Computed values

Compound, Space group, Functional, Volume [Å³/atom], experimental value
TaNbRu, Fmm2, optB86b-vdW, 17, -
Sc6As5Se, C2/m, DFT (r2SCAN), 20, -
V3Rh5, Amm2, MACE-MPA-0 (machine-learned potential), 14, -
Hf2Zr2CN, C2, MACE-MPA-0 (machine-learned potential), 16, -
ordered Ta0.5Nb0.5W2, P-1, r2SCAN+rVV10, 16, -
YRh2Zn4, P42/mnm, DFT (r2SCAN), 16, -
Zr2Se, Cmcm, PET-OMAD-S (machine-learned potential), 21, Zr2Se (Pnnm): volume 19.98 Å³/atom (diffraction)
Fe3Co2Ni5, P2/m, DFT (PBEsol), 11, -
Pb10TeSSe8, P-1, hybrid DFT (HSE06), 30, -
Zr2NbCN2, P-3m1, DFT (r2SCAN), 12, -
Zn2Hg2SeTe3, Cm, Stillinger-Weber (force field), 30, -
PtTeCl2, P-1, r2SCAN+rVV10, 25, -
PtCu4, I4/mmm, DFT (PBEsol), 12, -
Sc3Mn2CuPb3, Amm2, PET-OMat-S (machine-learned potential), 21, -
VIr2, I41/amd, PET-OMat-S (machine-learned potential), 14, -
CoNi3, I4/mmm, DFT (PBEsol), 10, -
Sr2Pd6Sn, C2/m, r2SCAN+rVV10, 20, -
ordered Hf0.5Ti0.5S2, C2/m, HSE06+D3, 21, -
MgAu3Zn4, C2/m, DFT (r2SCAN), 16, -
LaY2B6, R-3m, vdW-DF-C09, 13, -
Fe6GaGe, Amm2, DFT (PBEsol), 12, -
LaAg3Al, I4mm, DFT (PBEsol), 21, -
BaPbTiNbO6, I4/mmm, DFT (r2SCAN), 13, -
radium telluride, Fm-3m, DFT (r2SCAN), 48, -